First-principles data

r2SCAN gives LuNi (I41/amd) a shear modulus G of 31 GPa and an E-modulus of 83 GPa.

r2SCAN predicts that MgTi6C3O6 (P-31m) has a shear modulus G of 104 GPa and an E-modulus of 253 GPa.

r2SCAN predicts that ZrRuB (P-62m) has a shear modulus G of 151 GPa and an E-modulus of 373 GPa.

r2SCAN predicts that Ag2CuSeBr2 (Imm2) has a shear modulus G of 6 GPa and an E-modulus of 16 GPa.

r2SCAN gives Ni2ZnGa (P21) a shear modulus G of 33 GPa and an E-modulus of 91 GPa.

r2SCAN+rVV10 predicts that RaHfS3 (I4/mcm) has a shear modulus G of 37 GPa and an E-modulus of 97 GPa.

r2SCAN+rVV10 predicts that Gd2YO3BrF2 (P-3m1) has a shear modulus G of 32 GPa and an E-modulus of 82 GPa.

r2SCAN predicts that Eu2B2O5 (P-1) has a shear modulus G of 28 GPa and an E-modulus of 73 GPa.

r2SCAN predicts that bismuth antimonate (Pnna) has a shear modulus G of 57 GPa and an E-modulus of 148 GPa.

r2SCAN predicts that Ba4Tb8Rh14Ir9 (P2/m) has a shear modulus G of 42 GPa and an E-modulus of 114 GPa.

r2SCAN+rVV10 gives Y2Th4SnSe12 (C2/m) a shear modulus G of 15 GPa and an E-modulus of 39 GPa.

r2SCAN+rVV10 predicts that Al7Ge2P7 (R3m) has a shear modulus G of 51 GPa and an E-modulus of 127 GPa.

r2SCAN predicts that NaHf2Ta4Bi2 (I4/mmm) has a shear modulus G of 25 GPa and an E-modulus of 67 GPa.

r2SCAN+rVV10 gives In7Te8Cl5 (P1) a shear modulus G of 7 GPa and an E-modulus of 18 GPa.

r2SCAN gives half-Heusler TaIrGe a shear modulus G of 85.8 GPa and an E-modulus of 227 GPa.

r2SCAN gives Y2MnOs3 (P63/mmc) a shear modulus G of 47 GPa and an E-modulus of 129 GPa.

r2SCAN predicts that PtCuSi2 (P21/m) has a shear modulus G of 65 GPa and an E-modulus of 170 GPa.

PBEsol gives KHf2Zr2N5 (R-3m) a shear modulus G of 104 GPa and an E-modulus of 260 GPa.

r2SCAN predicts that LuSc2P3 (P-3m1) has a shear modulus G of 70 GPa and an E-modulus of 170 GPa.

r2SCAN+rVV10 predicts that GaSbTe2 (Pnma) has a shear modulus G of 13 GPa and an E-modulus of 32 GPa.

PBEsol gives KSbS2 (C2/c) a shear modulus G of 9 GPa and an E-modulus of 24 GPa.

r2SCAN predicts that Ni5Fe4S4 (I4/m) has a shear modulus G of 39 GPa and an E-modulus of 99 GPa.

r2SCAN gives Ta8N13 (Amm2) a shear modulus G of 78 GPa and an E-modulus of 211 GPa.

PBEsol gives Zr5Pb3O (P63/mcm) a shear modulus G of 58 GPa and an E-modulus of 150 GPa.

r2SCAN predicts that Heusler Ni2TiGa (Fm-3m) has a shear modulus G of 57 GPa and an E-modulus of 154 GPa.

r2SCAN+rVV10 gives lead selenate (C2/c) a shear modulus G of 18 GPa and an E-modulus of 51 GPa.

r2SCAN gives Ba2Sc8Co3Ir5 (I4/mmm) a shear modulus G of 30 GPa and an E-modulus of 70 GPa.

r2SCAN predicts that SrYScO4 (Pnma) has a shear modulus G of 77 GPa and an E-modulus of 194 GPa.

r2SCAN gives Li12Hg5CdSi6O24 (Pm) a shear modulus G of 42 GPa and an E-modulus of 108 GPa.

In the lab, Cu6Sn5 (C2/c) shows a shear modulus of 32.68 GPa (293 K, from Young's modulus and Poisson's ratio measured in compression) and a Young's modulus of 112.3 GPa (η, monoclinic). r2SCAN predicts that eta′-Cu6Sn5 has a shear modulus G of 42 GPa and an E-modulus of 110 GPa.

In experiments on ZnS (F-43m), the Young's modulus is 87.6 GPa. In experiments on ZnS (cubic, F-43m), the shear modulus is 33 GPa (293 K, polycrystal average from single-crystal data). r2SCAN gives 15R-zinc sulfide a shear modulus G of 35 GPa and an E-modulus of 92 GPa.

r2SCAN+U+rVV10 gives Cu3O2(O2) (P21/c) a shear modulus G of 54 GPa and an E-modulus of 145 GPa.